Calculations on a neutral vacant Zn site in MgZnO2 (space group P4/mmm) (calculated in a cell of 32 atoms) with r2SCAN yield an average nearest-neighbor outward relaxation at the defect site of 0.134 Å and a largest displacement of a host atom of 0.139 Å.
Calculations on the (110) surface of InN (space group F-43m) (10.6 Å film) with LDA (remark: doubtful: it includes the strain energy of another functional's geometry) yield a γ_surf of 1.61 J/m2.
Calculations on InGaN2 (space group I-42d) with PBE yield a length of lattice vector a of 4.820 Å, a cell parameter along the c axis of 9.481 Å, a mass per unit volume of 6.410 g cm⁻³, an average distance from each atom to its closest neighbor of 2.031 Å and a shortest interatomic distance of 1.981 Å.
With LAK, we obtain for As replacing Si in 3R-CaSi2 (1 out of 32) (remark: doubtful) a mean density of states in a window of roughly ±0.4 eV centred on E_F of 0.180 states/eV per atom.
Calculations on a neutral Zn-on-Li antisite (site 2 of 2) in Li6ZnO4 (space group P4_2/nmc) (44-atom cell, μ_i = μ_i(pure element)) with MACE-MPA-0 (machine-learned potential) yield a defect formation enthalpy ΔH_f of 1.67 eV.
Calculations on neutral Li at an interstitial site in spinel CoGa2O4 (28-atom cell, μ_i = μ_i(pure element)) with r2SCAN (remark: doubtful: it includes the strain energy of another functional's geometry) yield a defect formation enthalpy ΔH_f of 0.57 eV.
Calculations on the (010) surface of Ge5STe4 (space group Cm) (8.3 Å film) with LDA yield a conduction band minimum below the vacuum level of 4.30 eV.
With SevenNet-0 (machine-learned potential), we obtain for Pb substituting for In (site 1 of 3) in In7PAs6 (space group R3) (1 in 14) a substitution energy E_sub of 0.61 eV.
With r2SCAN+D4, we obtain for Hg2Ga2Se3Te (space group P3m1) a mean density of states in a window of roughly ±0.4 eV centred on E_F of 0.419 states/eV per atom.
With r2SCAN, we obtain for fcc Pd a V/N of 15.0 Å³ per atom. Experimentally, Pd (Fm-3m) has a volume of 14.71 Å³/atom (diffraction).
With PBEsol, we obtain for In4AlP3As2(11-20) surface (space group R3m) (film thickness 6.2 Å) an average distance from each atom to its closest neighbor of 2.495 Å, an extent of the slab's atomic coordinates along the surface normal of 4.875 Å and a shortest interatomic distance of 2.319 Å.
With PBE, we obtain for inverse perovskite Sc3InN a mean density of states in a window of roughly ±0.4 eV centred on E_F of 0.463 states/eV per atom, a VRH shear modulus G of 82.06 GPa, a Hill Young's modulus E_H of 195.6 GPa, a C11 of 211.4 GPa, a C12 of 53.07 GPa and a C44 of 84.05 GPa.
With PET-OMat-S (machine-learned potential), we obtain for Ni3PtGe2Si2 (space group Pm) a bulk modulus of 145 GPa.
With PBEsol, we obtain for TiMoN(100) surface (space group Imma) (film thickness 8.3 Å) a mean density of states in a window of roughly ±0.2 eV centred on E_F of 0.680 states/eV per atom.
Calculations on Si2C3(001) surface (space group C2/m) (film thickness 8.4 Å) with PBEsol yield a γ_surf of 1.22 J/m2.
Calculations on FeNiB2(010) surface (space group Amm2) (film thickness 5.6 Å) with LDA yield an average distance from each atom to its closest neighbor of 1.893 Å, an extent of the slab's atomic coordinates along the surface normal of 4.104 Å and a shortest interatomic distance of 1.756 Å.